First-principles data

compound & symmetry & system & method & remark & formation energy [eV atom⁻¹] & experiment \\
\hline
WTe2 & R3m & sheet, 1 layer & rVV10 & - & 0.13 & - \\
Ba2AgSb & Fm-3m & - & PBEsol & - & -0.72 & - \\
Ge4Se3Te & Cmc21 & sheet, 1 layer & rev-vdW-DF2 & - & -0.07 & - \\
L12 Ag3Au & Pm-3m & - & PW91 & doubtful: it includes the strain energy of another functional's geometry & -0.05 & - \\
hexagonal molybdenum phosphide & - & - & LDA & doubtful: it includes the strain energy of another functional's geometry & -0.76 & - \\
Al4GaInP6 & Cm, #8 & - & PBEsol & - & -0.48 & - \\
ordered Sc$_{0.5}$Al$_{0.5}$N & Cm & - & PBEsol & - & -1.62 & - \\
SnSiGe8C2 & Cm & - & AM05 & - & 0.37 & - \\
ordered NaTa$_{0.5}$Nb$_{0.5}$O$_3$ & R3 & - & LAK & doubtful: it includes the strain energy of another functional's geometry & -2.86 & - \\
theta-Al$_2$Cu & - & - & r²SCAN+D3(BJ) & doubtful: it includes the strain energy of another functional's geometry & -0.15 & formation enthalpy = -9.75 kcal/mol (298 K) \\
PdPtS2 & Pmm2 & - & PBE & doubtful: it includes the strain energy of another functional's geometry & -0.37 & - \\
vanadium disulfide (VS$_2$) & P6$_3$/mmc & 2D sheet, number of layers: 1 & SevenNet-0 (machine-learned potential) & doubtful: it includes the strain energy of another functional's geometry & -0.84 & - \\
ordered ZnS$_{0.5}$Se$_{0.25}$Te$_{0.25}$ & Cm & - & PET-MAD-S 1.6+D3(BJ) (machine-learned potential) & - & -0.85 & - \\
silicon diselenide (SiSe$_2$) & Ibam & - & LDA & doubtful: it includes the strain energy of another functional's geometry & -0.36 & formation enthalpy = -180 kJ/mol (298 K, thermochemical tables) \\
potassium trisulfide (K$_2$S$_3$) & Cmc2$_1$ & - & PET-MAD-S 1.6 (machine-learned potential) & - & -1.00 & formation enthalpy = -474 kJ/mol (orthorhombic) \\
Al$_3$AsP$_2$O$_{12}$ & C2 & - & PBE & - & -2.44 & - \\
IrTeSe & Cm & - & PET-OMat-S (machine-learned potential) & - & -0.27 & - \\
Re$_3$Co & P6$_3$/mmc & - & PET-OMat-S (machine-learned potential) & - & -0.07 & - \\
InGaS3 & R3c & - & PBEsol & - & -0.57 & - \\
ordered SnGe$_{0.5}$Si$_{1.5}$N$_4$ & Pm & - & vdW-DF & doubtful: it includes the strain energy of another functional's geometry & -0.28 & - \\
ordered AlP$_{0.5}$Sb$_{0.125}$As$_{0.375}$ & R3m & - & PET-MAD-S 1.6 (machine-learned potential) & - & -0.59 & - \\
ordered Ge$_{0.75}$Si$_{0.25}$ & P3m1 & - & MACE-MPA-0 (machine-learned potential) & - & 0.01 & - \\
Sc2O3 & C2/m & - & PBEsol & - & -3.59 & Sc2O3 (Mn2O3 type, Ia-3): formation enthalpy = -1908.6 kJ/mol, or -3.9563 eV/atom (298 K) \\
ordered Zr$_{0.5}$Ti$_{0.5}$O$_2$ & C2/m & - & PBEsol & - & -3.30 & ZrTiO4 (alloy, Pbcn): formation enthalpy = -2024 kJ/mol (298.15 K, oxide-melt solution calorimetry) \\
InGaNAs & P3m1 & - & MACE-MPA-0 (machine-learned potential) & - & -0.11 & - \\
zinc-blende ZnTe & - & - & PBEsol & doubtful: it includes the strain energy of another functional's geometry & -0.39 & formation enthalpy = -120 kJ/mol (cubic) \\
Hf$_5$ZrN$_6$ & P$\bar{6}$2m & - & PBE & - & -1.64 & - \\
titanium monoselenide (TiSe) & Pnma & - & SevenNet-l3i5 (machine-learned potential) & - & -1.14 & TiSe (phase not stated): formation enthalpy = -222 kJ/mol, or -1.15 eV/atom (298.15 K, provisional value, uncertainty 42 kJ/mol, phase homogeneity range uncertain, calorimetry) \\
MgZn2As2P4 & P-42m & - & PBE & - & 0.02 & - \\
Bi2Se3 & Pnma & - & PBE & - & -0.36 & Bi2Se3 (R-3m): formation enthalpy = -33.9 kcal/mol (298 K, free-energy function of solid estimated, Knudsen effusion) \\
TaVNb$_2$O$_{10}$ & Cm & - & PBEsol & - & -2.65 & - \\
InAsSb2Se2Te4 & Imm2 & - & PBEsol & - & -0.03 & - \\